Simulation summary

| formula | symmetry | functional | average volume per atom [Å³ per atom] | experiment |
|---|---|---|---|---|
| Al$_{5}$P$_{3}$As$_{2}$ | Imm2 | PBEsol | 21 | - |
| PdNi | R-3m | EAM (force field) | 13 | - |
| Ni2AuAg | C2/m | EAM (force field) | 14 | - |
| carbon | Fd$\bar{3}$m | PBEsol | 6 | volume 5.67 Å³/atom (293 K, diffraction) |
| triiron silicide | Pm$\bar{3}$m | SevenNet-0 (machine-learned potential) | 11 | Fe3Si (Fm-3m): volume 11.24 Å³/atom (diffraction) |
| antimony(III) selenide | Pnma | SevenNet-0+D3(BJ) (machine-learned potential) | 26 | volume 26.92 Å³/atom (diffraction) |
| Ge$_{2}$Si | Cmcm | PET-OMat-S (machine-learned potential) | 23 | - |
| vacancy-ordered double perovskite cesium hexaiodostannate(IV) | - | PBEsol+D3(BJ) | 39 | volume 43.67 Å³/atom (293 K, diffraction) |
| Sn$_{3}$CSi$_{12}$ | P3m1 | PBEsol | 21 | - |
| Ti$_{4}$Ni$_{4}$SiGe$_{3}$ | Pm | PBE | 14 | - |
| VMoCo$_{2}$Si$_{2}$ | P$\bar{4}$m2 | PBE | 14 | - |
| Al$_{2}$SeS | P6$_{3}$mc | PBEsol+D3(BJ) | 22 | - |
| β-nickel monoaluminide | - | revPBE | 12 | volume 11.96 Å³/atom (diffraction) |
| Ga$_{3}$AlAsP$_{2}$Sb | Cm | PET-OMAD-S (machine-learned potential) | 23 | - |
| AlPb$_{2}$NbO$_{6}$ | Pmm2 | PBE | 13 | - |
| CaGe | Cmcm | SevenNet-0 (machine-learned potential) | 25 | - |